Co$_2$GaGe (No. 225), under biaxial strain of +3% in the (001) plane; HSEsol; volume: 11.9 Å³/atom
Ti2Nb2SeS (Imma); r2SCAN+D3(BJ); volume: 17.5 Å³/atom
Zn$_3$Sb$_6$Se$_2$S (No. 8); PET-MAD-S 1.6+D3(BJ) (machine-learned potential); volume: 27.8 Å³/atom
AcAgOS (No. 129); r²SCAN; volume: 20.1 Å³/atom
magnesium orthosilicate (No. 164), under biaxial strain of +1% in the (0001) plane; r²SCAN; volume: 10.5 Å³/atom; vs expt.: unstrained Mg2SiO4 (Pnma): volume 10.33 Å³/atom (298 K, diffraction)
MgPo (F-43m); HSE06; volume: 36.8 Å³/atom
ZrTi$_3$S$_8$ (No. 166), at 3 GPa; LDA; volume: 18.0 Å³/atom
HfSn$_3$S$_3$Se$_5$ (No. 156); SevenNet-0+D3(BJ) (machine-learned potential); volume: 23.8 Å³/atom
Al2AsSb (R3m); PBEsol; volume: 25.9 Å³/atom
Sn$_3$GeSe$_8$ (No. 10); LDA; volume: 23.8 Å³/atom
LaMg6Al2 (P4/mmm); OFR2; volume: 22.9 Å³/atom
Ti$_3$Mo$_2$Si$_3$C$_8$ (No. 156); BEEF-vdW; volume: 12.1 Å³/atom
HgZn4SSe4 (R3m); GAM; volume: 25.4 Å³/atom
MgY2Ir2 (Immm), at 1.5 GPa; HSE06; volume: 20.5 Å³/atom
TaPtGa (F-43m); MS2; volume: 17.9 Å³/atom
MgCdZnTe3 (Imm2); optPBE-vdW; volume: 33.7 Å³/atom
PtRh (No. 123); PBEsol; volume: 14.3 Å³/atom
Pd$_5$Pb$_7$ (No. 107); r²SCAN; volume: 23.3 Å³/atom
CaLaRhNi (No. 38); r²SCAN; volume: 22.7 Å³/atom
Ba$_2$TlTaO$_6$ (No. 225); r²SCAN; volume: 15.0 Å³/atom
Ti2ZnIn (P4/mmm); LDA; volume: 16.1 Å³/atom
LaPbO$_2$Br (No. 107), under biaxial strain of -1% in the (001) plane; PBEsol; volume: 21.2 Å³/atom
BaHBrCl (No. 6); MACE-MPA-0 (machine-learned potential); volume: 28.1 Å³/atom
SC16 gallium arsenide, under biaxial strain of +2.25% in the (111) plane; BEEF-vdW; volume: 23.2 Å³/atom; vs expt.: unstrained GaAs (F-43m): volume 22.59 Å³/atom (diffraction)